SnGeSi4O12 (C2, monoclinic) / MACE-MPA-0+D3(BJ) (machine-learned potential) / formation energy: -2.6 eV per atom
ordered In0.375Ga0.125Al0.5 (Pm, monoclinic) / GGA-PBEsol / formation energy: 0.1 eV per atom
SnTiS4 (Imma, orthorhombic) / GGA-PBE / formation energy: -0.8 eV per atom
Hf3SeS5 (P31m, trigonal) / PBE+D3(BJ) / formation energy: -1.6 eV per atom
PbMgO2 (P4/nmm, tetragonal) / LAK (remark: doubtful: it includes the strain energy of another functional's geometry) / formation energy: -2.0 eV per atom
MoWReO9 (P2/m, monoclinic) / GGA-PBE / formation energy: -1.9 eV per atom
Sc2AlGaO6 (R3) / DFT-LDA / formation energy: -3.3 eV per atom
ordered Si0.5Ge0.5 (R-3m, rhombohedral) / r²SCAN (remark: doubtful: it includes the strain energy of another functional's geometry) / formation energy: 0.0 eV per atom
tungsten carbide (WC) (P6_3/mmc, hexagonal) / GGA-PBE / formation energy: 0.0 eV per atom [experiment: WC (P-6m2): formation enthalpy = -40.1 kJ/mol (at 298 K, by combustion calorimetry)]
cobalt ditelluride (CoTe2) (P-3m1, trigonal) / DFT-LDA (remark: doubtful: it includes the strain energy of another functional's geometry) / formation energy: -0.3 eV per atom [experiment: CoTe2 (Pnnm): formation enthalpy = -19.5 kcal/mol (measured at 603-723 K, corrected to 298 K with estimated heat capacity change, emf cell)]
wolframite-type scandium tantalate / RPBE / formation energy: -3.1 eV per atom
cadmium metasilicate (CdSiO3) (R32, rhombohedral) / GGA-PBE / formation energy: -1.8 eV per atom [experiment: CdSiO3 (phase not stated): formation enthalpy = -284.5 kcal/mol (298 K)]